Simulation summary

| formula | space group | case | functional | remark | calculated band-gap energy [eV] | experiment |
|---|---|---|---|---|---|---|
| monoclinic N2STe2Y4 | #12 | (010) face, 7.9 Å thick film | vdW-DF-cx | - | 1.29 | - |
| Co2PtNi2 | I4/mmm | - | HSE03 | - | 0.00 | - |
| V4Mo | R-3m | (0001) surface, 17.4 Å film | r2SCAN-L | - | 0.00 | - |
| MnPt4Zn3 | Pmmm | - | HISS | - | 0.00 | - |
| tetragonal Nb5W3 | #123 | (110) face, 9.1 Å thick film | DFT (PBEsol) | - | 0.00 | - |
| monoclinic Ag3Ga2Zn3 | #12 | - | HISS | - | 0.00 | - |
| tetragonal CaHf2Ir2 | #139 | - | DFT (r2SCAN) | - | 0.00 | - |
| tetragonal Hf3MoRu2 | #123 | (110) face, 11.4 Å thick film | DFT (r2SCAN) | - | 0.00 | - |
| ThZrTiO6 | Cm | - | hybrid DFT (HSE06) | - | 5.02 | - |
| Ta3Al2 | P4/mbm | (100) surface, 13.8 Å film | hybrid DFT (HSE06) | - | 0.00 | - |
| rhombohedral ordered Cd0.4Zn0.6S0.4Se0.6 | #160 | (11-20) face, 4.0 Å thick film | HISS | - | 3.62 | - |
| hexagonal MoN3Ta2 | #187 | (11-20) face, 4.4 Å thick film | hybrid DFT (HSE06) | - | 0.00 | - |
| tetragonal FeHf4Pt | #124 | - | hybrid DFT (HSE06) | - | 0.00 | - |
| rhombohedral ordered Cs0.8K0.2H | #166 | (11-20) face, 6.5 Å thick film | GAM | - | 1.68 | - |
| tetragonal Pb2Rh | #140 | - | DFT-LDA | - | 0.00 | band gap = 0 eV (C16, a metal, no gap) |
| W2Al | P-3m1 | (11-20) surface, 6.6 Å film | r2SCAN+SOC | - | 0.00 | - |
| orthorhombic HfSc4Y | #38 | - | SCAN+rVV10 | - | 0.00 | - |
| tetragonal ClInO4Sb2 | #123 | - | revTPSS | - | 0.94 | - |
| Co3Ti | - | (0001)-oriented film, around 8 angstroms thick, outermost titanium swapped out for platinum | BEEF-vdW | doubtful | 0.00 | - |
| SrCuMnGe2 | I-4m2 | (100) surface, 6.3 Å film | HISS | - | 0.00 | - |
| orthorhombic Rh5V | #65 | (010) face, 22.5 Å thick film | v2-sregTM | - | 0.00 | - |
| monoclinic AgGaTe2 | #14 | (010) face, 12.2 Å thick film | DFT (r2SCAN) | - | 1.48 | bulk AgGaTe2 (I-42d): band gap = 1.36 eV |
| tetragonal CoCu8 | #139 | (001) face, 3.6 Å thick film | hybrid DFT (HSE06) | - | 0.00 | - |
| trigonal As2In6N3P | #157 | - | DFT (PBEsol) | - | 0.00 | - |
| orthorhombic O2Sr | #71 | (100) face, 10.5 Å thick film | hybrid DFT (HSE06) | - | 3.31 | - |
| tetragonal GaMnSn | #139 | (001) face, 12.2 Å thick film | v2-sregTM | - | 0.00 | - |
| V2Te3 | C2/m | sheet, 2 layers | HSE06+D3(BJ) | - | 0.00 | - |
| MnNiAl2 | P4/mmm | - | PBEsol+DMFT | - | 0.00 | - |
| hexagonal AsC2InV4 | #187 | (11-20) face, 6.0 Å thick film | HISS | - | 0.00 | - |
| triclinic HHgI | #1 | nanosheet, layer count 1 | rMGGAC | - | 2.54 | - |
| CdHgTe2 | - | (001) film, about 12 Å thick (on the ordered crystal's own axes), with S for the outermost Te | DFT (r2SCAN) | - | 0.72 | - |
| trigonal LaNi2ScSn2 | #164 | - | hybrid DFT (HSE06) | - | 0.00 | - |